Calculations on magnesium hafnate (space group R-3) with r2SCAN+rVV10 yield a density of 7.33 g/cm³, an energy above competing phases of 65 meV/atom and a cohesive energy of 6.87 eV/atom.

With r²SCAN, we obtain for SrGeSe2 (space group P2_1/c) a density of 4.63 g/cm³, an energy above competing phases of 44 meV/atom and a cohesive energy of 3.96 eV/atom.

Calculations on ν-dysprosium borate with r²SCAN yield a lattice thermal conductivity in its best direction at 300 K by the Boltzmann equation in r2SCAN of 4.18 W/(m K).

With HSE06+D3, we obtain for NaTlTe (space group P4/nmm) a volume of 29.8 Å³/atom.

Calculations on zirconium silicate (space group I4_1/amd) with r2SCAN+rVV10 yield a calculated band gap of 5.27 eV. As measured, it has a band gap of 7.1 eV (estimate from synchrotron-excited luminescence spectra).

Calculations on CsBSe3 (space group P21/c) with r2SCAN+rVV10 yield a formation energy of -0.70 eV/atom.

With r2SCAN+rVV10, we obtain for MgBe2P2 (space group P-3m1) a formation energy of -0.58 eV/atom.

Calculations on Mn2FeTaO6 (space group R3) with r2SCAN+U yield a formation energy of -2.39 eV/atom.

With G₀W₀@r2SCAN, we obtain for Y2Ag3 (space group I4/mmm) a lifetime of electrons at 2 eV by G0W0 of 4.5 fs, an inelastic mean free path of electrons at 2 eV by G0W0 of 1.4 nm, an inelastic mean free path of electrons at 5 eV by G0W0 of 0.4 nm, a lifetime of holes at 2 eV by G0W0 of 3.9 fs and an inelastic mean free path of holes at 2 eV by G0W0 of 2.4 nm.

Calculations on Ag2In2Te3Se (space group C2) with r2SCAN+rVV10 yield a lattice thermal conductivity in its best direction at 300 K by the Boltzmann equation in r2SCAN of 1.16 W/(m K).

With Boltzmann equation in r2SCAN+U, with Lu's mass set to 69.7, we obtain for LuCuO2 (space group R-3m) (temperature: 300, mass of: Lu, mass: 69.7) a share of the lattice thermal conductivity that is tunnelling between modes at 300 K by the Boltzmann equation in r2SCAN+U, with one element's mass changed of 1.00 %, a share of the heat-carrying phonons' scattering that is by four-phonon collisions at 300 K by the Boltzmann equation in r2SCAN+U, with one element's mass changed of 13.0 %, a free path beyond which half of the heat is carried at 300 K by the Boltzmann equation in r2SCAN+U, with one element's mass changed of 122.0 nm, a lattice thermal conductivity along a at 300 K by the Boltzmann equation in r2SCAN+U, with one element's mass changed of 20.45 W/(m K), a lattice thermal conductivity along b at 300 K by the Boltzmann equation in r2SCAN+U, with one element's mass changed of 20.45 W/(m K) and a lattice thermal conductivity along c at 300 K by the Boltzmann equation in r2SCAN+U, with one element's mass changed of 26.19 W/(m K).

With r²SCAN, we obtain for a (110)-oriented surface of In2AlAs3 (space group I-4m2) a surface energy of 0.85 J/m2.